DFT results

MgScAlTe4 (I-4) (-1% uniaxial strain along [110]) was studied in PBEsol, where its volume per atom equals 33 Å³ per atom.
La2Sn2O5Se2 (I4/mmm, tetragonal) was studied in r²SCAN, where its volume per atom equals 19 Å³ per atom.
CeNF (R-3m) was studied in PBEsol, where its volume per atom equals 14 Å³ per atom.
Mg6FeS6O2 (I4/mmm, tetragonal) was studied in PBEsol, where its volume per atom equals 16 Å³ per atom.
Within PET-MAD-S 1.6 (machine-learned potential), Au2SnBi (Cm) is found to have a volume per atom of 24 Å³ per atom.
Within revTPSS, BaZn2As2 (P-3m1, trigonal) (under biaxial strain of +2% in the (0001) plane) is found to have a volume per atom of 24 Å³ per atom. In the lab, unstrained BaZn2As2 (Pnma) shows a volume of 23.19 Å³/atom (diffraction).
Within SevenNet-l3i5 (machine-learned potential), strontium copper tungstate (C2/m, monoclinic) is found to have a volume per atom of 13 Å³ per atom. Measurements on Sr2CuWO6 (I4/m) find a volume of 12.32 Å³/atom (diffraction).
ScPtCuGa (F-43m) was studied in r2SCAN+SOC, where its volume per atom equals 15 Å³ per atom.